MnIrCoPb in Imm2 / DFT-HSE06 / volume 16.0 Å3/atom
rock-salt CdS in Fm-3m / r2SCAN+rVV10 / volume 20.1 Å3/atom; vs experiment: CdS (F-43m): volume = 24.81 Å³/atom (diffraction)
tetragonal Ba3In2O4S2 in No. 139 / SevenNet-0 (machine-learned potential) / volume 20.7 Å3/atom
tetragonal Ti5Se4 in No. 87 / DFT-PBEsol / volume 17.5 Å3/atom
orthorhombic B3PN2 in No. 63 / GFN1-xTB (tight binding) / volume 10.8 Å3/atom
orthorhombic ordered Mg0.25Zn0.75Se0.125S0.375Te0.5 in No. 42 / SevenNet-l3i5 (machine-learned potential) / volume 26.0 Å3/atom
Ti3Si2 in P4/mbm / DFT-r2SCAN / volume 15.2 Å3/atom
orthorhombic BaRu2Sb2 in No. 69 / DFT-PBEsol (remark: doubtful: it relaxed to a cell whose proportions differ from the given one's by over 8%) / volume 23.5 Å3/atom
monoclinic Pt2PdTe4Se2 in No. 8 / r2SCAN+D3(BJ) / volume 23.2 Å3/atom
AuCu3Al2 in I41/amd / DFT-PBEsol / volume 13.3 Å3/atom
Ga3P2As in Cc / DFT-r2SCAN / volume 21.0 Å3/atom
monoclinic SrY3Au4Al4 in No. 6 / MACE-MPA-0 (machine-learned potential) / volume 21.8 Å3/atom